We ran DFT-r2SCAN on W4Si3 (space group P4/nmm) and found that its density is 13.60 g/cc, its ΔE vs. competing phases is 7 meV atom⁻¹, its cohesive energy per atom is 6.75 eV/atom and its D(EF) is 0.22 per eV per atom.
When Au2MoCO6 (space group P-1) is calculated with r2SCAN+rVV10, the mean atomic volume is 15.2 Å3/atom.
When Sr2LaSi (space group P2_1/c) is calculated with DFT-r2SCAN (remark: the magnetic order is undecided), the maximum atomic magnetic moment μ_max is 0.14 μ_B, the magnetisation μ0M is 0.04 T and the absolute value of the spin polarization at EF is 4 %.
We ran r2SCAN+rVV10 on Lu2In3P5 (space group R3m) and found that its formation energy is -0.77 eV/atom.
We ran PBEsol+DMFT at 600 K with a fixed double counting, paramagnetic on Rh4SnV3O16 (space group Pmm2) (double counting: fixed, bands: pbesol, kelvin: 600) and found that its Eg (DMFT, paramagnetic) is 0.0 eV, its largest long-time local moment (z component, paramagnetic DMFT) is 0.51 μ_B and its maximum DMFT instantaneous local moment √⟨m_z²⟩ is 1.52 μ_B.
When Ba3Ti2VN6 (space group P4/nmm) (double counting: fixed, bands: pbesol, kelvin: 600) is calculated with PBEsol+DMFT at 600 K with a fixed double counting, the minimum of the magnetic-ion character at the VBM and at the CBM (DMFT, 0 if gapless or if the gap is set by a wide band) is 0.00 %.
When BaZrSe3 (barium zirconium selenide) (space group Pnma) is calculated with r2SCAN+rVV10, the density is 5.50 g/cc, the ΔE vs. competing phases is 27 meV atom⁻¹ and the cohesive energy per atom is 5.20 eV/atom.
When Mo3Mn8In (space group P-4m2) (double counting: fixed, bands: pbesol, kelvin: 600) is calculated with PBEsol+DMFT at 600 K with a fixed double counting, the minimum of the magnetic-ion character at the VBM and at the CBM (DMFT, 0 if gapless or if the gap is set by a wide band) is 0.00 %.
When C20H2O10N20Se18 (space group P-1) is calculated with HSE06+D3, the calculated bandgap is 1.03 eV.
When CoPdGe (space group Pnma) (u: 9.7, j: 1.23, double counting: fixed, bands: pbesol, kelvin: 840) is calculated with PBEsol+DMFT at 840 K with U = 9.7 eV, J = 1.23 eV and a fixed double counting, the minimum of the magnetic-ion character at the VBM and at the CBM (DMFT, 0 if gapless or if the gap is set by a wide band) is 0.00 %.
When Ni3CuAl4 (space group P4/mmm) is calculated with DFT-r2SCAN, the rigidity modulus is 79 GPa and the E-modulus is 205 GPa.
We ran DFT-r2SCAN on Li2Mn3Ga2Te8 (space group F222) and found that its calculated bandgap is 0.30 eV.
We ran r2SCAN+rVV10 on Pr2Cd3Sb4 (space group Cmcm) and found that its density is 7.69 g/cc, its ΔE vs. competing phases is 42 meV atom⁻¹ and its D(EF) is 0.47 per eV per atom.
When Ba2OTe (space group P4/nmm) is calculated with r2SCAN+rVV10, the calculated bandgap is 2.10 eV. In experiments on it, the optical gap is 2.93 eV (for light polarised perpendicular to c, at an unstated temperature, by optical absorption, on a thin flake of a single crystal).
We ran DFT-r2SCAN on a (20-21)-oriented surface of ScMnSi (space group P-62m) and found that its surface energy per unit area is 1.69 J m⁻².
We ran DFT-r2SCAN on Mn2Fe2Ir2AlB2 (space group Cmmm) (remark: the magnetic order is undecided) and found that its net magnetic moment μ is 1.25 Bohr magnetons per atom.
We ran DFT-r2SCAN on ScWC (space group Pmmn) (no spin) and found that its density is 9.17 g/cc, its cohesive energy per atom is 6.83 eV/atom and its D(EF) is 0.692 per eV per atom.
We ran DD-r2SCANH with spin-orbit coupling on BiGaO3 (space group Pm-3m) and found that its calculated bandgap is 2.17 eV.
When Sr5C2Te (space group Cm) is calculated with DFT-r2SCAN (remark: the magnetic order is undecided), the maximum atomic magnetic moment μ_max is 0.12 μ_B, the magnetisation μ0M is 0.02 T and the absolute value of the spin polarization at EF is 22 %.
We ran DFT-r2SCAN on Li5NbO4 (space group P-1) and found that its calculated bandgap is 1.26 eV.
When La2YRhO6 (space group Pmn2_1) is calculated with DFT-r2SCAN, the net magnetic moment μ is 0.00 Bohr magnetons per atom.
We ran r2SCAN+rVV10 on CuHfSnO5 (space group P3m1) and found that its density is 7.34 g/cc, its ΔE vs. competing phases is 296 meV atom⁻¹, its cohesive energy per atom is 5.65 eV/atom and its D(EF) is 0.20 per eV per atom.
When Co3Cu5 (space group P4/nmm) is calculated with DFT-r2SCAN, the calculated bandgap is 0.00 eV.
When cubic strontium titanium oxide is calculated with DFT-HSE06, the calculated minimum direct energy gap is 3.71 eV. When it is measured, the smallest direct gap is 3.75 eV (perovskite, ellipsometry).